{"compound": "CsLiSi2", "space_group": "Fd-3m", "method": "r2SCAN meta-GGA", "mean atomic volume [A^3/atom]": 30.4}
{"compound": "Ga₅BiP₄", "space_group": "#156", "method": "r²SCAN+rVV10", "mean atomic volume [A^3/atom]": 21.5}
{"compound": "La2ScN3", "space_group": "Pnma", "method": "r2SCAN meta-GGA", "mean atomic volume [A^3/atom]": 16.0}
{"compound": "Ba₂Cu₂Se₃", "space_group": "#90", "method": "r2SCAN meta-GGA", "mean atomic volume [A^3/atom]": 30.2}
{"compound": "Sn₂ClF₃", "space_group": "#198", "method": "r2SCAN meta-GGA", "mean atomic volume [A^3/atom]": 20.0, "experiment": "Sn2ClF3 (P212121): volume = 20.39 Å³/atom (diffraction)"}
{"compound": "MnBe₂Sb", "space_group": "#4", "method": "r²SCAN+rVV10", "mean atomic volume [A^3/atom]": 14.7}
{"compound": "ZnSnSe₂", "space_group": "#6", "method": "r²SCAN+rVV10", "mean atomic volume [A^3/atom]": 25.5}
{"compound": "InMoO₄(O₂)", "space_group": "#15", "method": "r²SCAN+rVV10", "mean atomic volume [A^3/atom]": 16.7}
{"compound": "SmBe2ScS5", "space_group": "Cmc21", "method": "r²SCAN+rVV10", "mean atomic volume [A^3/atom]": 18.3}
{"compound": "Hf₂ON₂", "space_group": "#36", "method": "HSE06 hybrid DFT", "mean atomic volume [A^3/atom]": 20.1}
{"compound": "FeTiSiO₅", "space_group": "#9", "method": "r²SCAN+U", "mean atomic volume [A^3/atom]": 11.4}
{"compound": "Ta₃AgSi", "space_group": "#129", "method": "r2SCAN meta-GGA", "mean atomic volume [A^3/atom]": 16.8}
{"compound": "Ti₂OsO₆", "space_group": "#14", "method": "r²SCAN+U", "mean atomic volume [A^3/atom]": 10.6}
{"compound": "Co₄RhGa₈", "space_group": "#123", "method": "r2SCAN meta-GGA", "mean atomic volume [A^3/atom]": 14.1}
{"compound": "MgV₄O₅", "space_group": "#12", "method": "r²SCAN+U", "mean atomic volume [A^3/atom]": 11.1}
{"compound": "YMoSe3", "space_group": "P21/c", "system": "no spin", "method": "r²SCAN+rVV10", "mean atomic volume [A^3/atom]": 20.6}
{"compound": "In2MoO6", "space_group": "P21/c", "system": "no spin", "method": "r2SCAN meta-GGA", "mean atomic volume [A^3/atom]": 14.1}
{"compound": "Ti₃NbP₅", "space_group": "#11", "method": "r²SCAN+rVV10", "mean atomic volume [A^3/atom]": 15.6}
{"compound": "SrLaMnTaO₆", "space_group": "#7", "method": "HSE06 hybrid DFT", "mean atomic volume [A^3/atom]": 13.2}
{"compound": "Ga₂TaSe₅", "space_group": "#7", "method": "r²SCAN+rVV10", "mean atomic volume [A^3/atom]": 25.4}
{"compound": "ZrTa₂Ge₃", "space_group": "#57", "method": "r2SCAN meta-GGA", "mean atomic volume [A^3/atom]": 17.3}
{"compound": "CuAlSnF₇", "space_group": "#19", "method": "r²SCAN+rVV10", "mean atomic volume [A^3/atom]": 13.3}
{"compound": "Fe₁₂ThO₂₀", "space_group": "#196", "method": "r²SCAN+U", "mean atomic volume [A^3/atom]": 14.7}
{"compound": "YCu3O6", "space_group": "P21/c", "method": "r2SCAN meta-GGA", "mean atomic volume [A^3/atom]": 10.8}